DFT results

Calculations on Ca2AgIn [P4/mmm] with OFR2 yield a formation energy of -0.38 eV/atom.
Calculations on Al2BaSi2 [P-3m1, No. 164] with SCAN+rVV10 yield a density of states within about 0.2 eV of the Fermi level of 0.117 states/eV per atom.
Calculations on 4H-silver (+2% biaxial strain in the (0001) plane) with HSE06 (remark: doubtful) yield an energy relative to the unstrained cell of 6.872 meV/atom.
Calculations on AlMo3W3Ta [R3, No. 146] (on the lattice of TaNb3Mo3Al) with PBEsol yield a resistivity from phonons at 300 K (in the basal plane) of 57.23 μΩ cm, a resistivity from phonons at 300 K (along c) of 57.23 μΩ cm, an electron-phonon coupling constant λ of 0.925 and an electrons' mean free path at 300 K of 2.129 nm.
With r2SCAN, we obtain for cesium hexafluoroiodate(V) (CsIF6) [R-3, No. 148] a mean electron effective mass of 2.43 m_e.
With r2SCAN+rVV10, we obtain for Cs2NiPdCoS4 [C2/m] a formation energy of -0.93 eV/atom.
Calculations on wurtzite boron phosphide (+1.6% uniaxial strain along [11-20], other dimensions held) with vdW-DF3-opt2 yield an energy relative to the unstrained cell of 3.637 meV/atom and a uniaxial stress, positive in tension of 6.184 GPa.
Calculations on PbFCl-type SrFI with r2SCAN yield a lowest optical phonon at the zone centre (negative if imaginary) of 57.09 cm⁻¹, a mean lattice thermal conductivity at 300 K of 2.557 W/(m K), a lattice thermal conductivity across the c axis at 300 K of 3.551 W/(m K), a lattice thermal conductivity along the c axis at 300 K of 0.570 W/(m K) and a mean lattice thermal conductivity at 300 K with a single isotope of each element of 2.558 W/(m K).
With r2SCAN+D4, we obtain for Si2CN4 [Aea2, No. 41] (+1% biaxial strain in the (001) plane) a computed smallest direct gap of 4.943 eV.
With rVV10, we obtain for Sn2HfSSe5 [P3m1, No. 156] a mean electron effective mass of 0.40 m_e.
Calculations on GaZn2Ag4Mg [P4/mmm, No. 123] (on the lattice of MgPd4Zn2Ga) with r2SCAN+SOC yield a density of states within about 0.2 eV of the Fermi level of 0.220 states/eV per atom.
With PBEsol, we obtain for Zn5S3Te2 [Imm2, No. 44] (remark: without LO-TO splitting) a highest zone-center phonon frequency of 331 cm-1.
Calculations on W2NbHfC4 [Pmm2, No. 25] with r2SCAN+SOC yield a volume of 11.0 Å³/atom.
Calculations on zinc-blende SiGe [F-43m] (+2.4% biaxial strain in the (110) plane, other dimensions held) with GFN1-xTB (tight binding) (remark: without LO-TO splitting) yield a highest zone-center phonon frequency of 309 cm-1. When Si0.5Ge0.5 (diamond-type random alloy, Fd-3m) is measured, the highest zone-centre phonon is 490 cm⁻¹ (film, 300 K, Raman scattering).
Calculations on W2SrO6 [C2/m, No. 12] (-1% biaxial strain in the (001) plane) with HISS+SOC (remark: without LO-TO splitting) yield a highest zone-center phonon frequency of 827 cm-1.
With SevenNet-l3i5 (machine-learned potential), we obtain for In7NP6 [R3m, No. 160] an elastic constant C44 of 30.39 GPa, a Poisson's ratio (Hill average) of 0.276, a Vickers hardness (empirical estimate) of 5.005 GPa, a longitudinal speed of sound in a polycrystal of 4.713 km/s, a transverse speed of sound in a polycrystal of 2.623 km/s and an elastic Debye temperature of 298.6 K.
Calculations on B3 magnesium telluride (-2% biaxial strain in the (111) plane) with r2SCAN yield a volume of 32.9 Å³/atom. As measured, unstrained MgTe (P63mc) has a volume of 33.00 Å³/atom (diffraction).
Calculations on Zr2TiPdSi4 [Pm] with r2SCAN yield a volume of 16.2 Å³/atom.
With PET-OMAD-S (machine-learned potential), we obtain for dinickel boride (Ni2B) [I4/mcm, No. 140] (-1.2% uniaxial strain along [001]) (remark: without LO-TO splitting) a highest zone-center phonon frequency of 495 cm-1.
Calculations on indium oxide (In2O3) [R-3, No. 148] (+1.5% shear strain between [11-20] and [1-100]) with MACE-MPA-0+D3(BJ) (machine-learned potential) yield an energy relative to the unstrained cell of 0.694 meV/atom and a shear stress of 1.077 GPa.
Calculations on MgTeO4 [I-4, No. 82] (on the lattice of MgSeO4) with PBEsol yield a lowest optical phonon at the zone centre (negative if imaginary) of 115.7 cm⁻¹.
With r2SCAN+rVV10, we obtain for Sn2Ge3S2Se3 [R3m, No. 160] (-1.5% uniaxial strain along [0001]) a volume of 23.4 Å³/atom.
Calculations on TaGe2 [P6222] (at 10 GPa) with r2SCAN yield a volume of 15.2 Å³/atom. In experiments on TaGe2 (P6222) at ambient pressure, the volume is 15.79 Å³/atom (diffraction).
Calculations on Al3Cu2Ir [Cmmm, No. 65] with vdW-DF3-opt2 yield a formation energy of -0.46 eV/atom.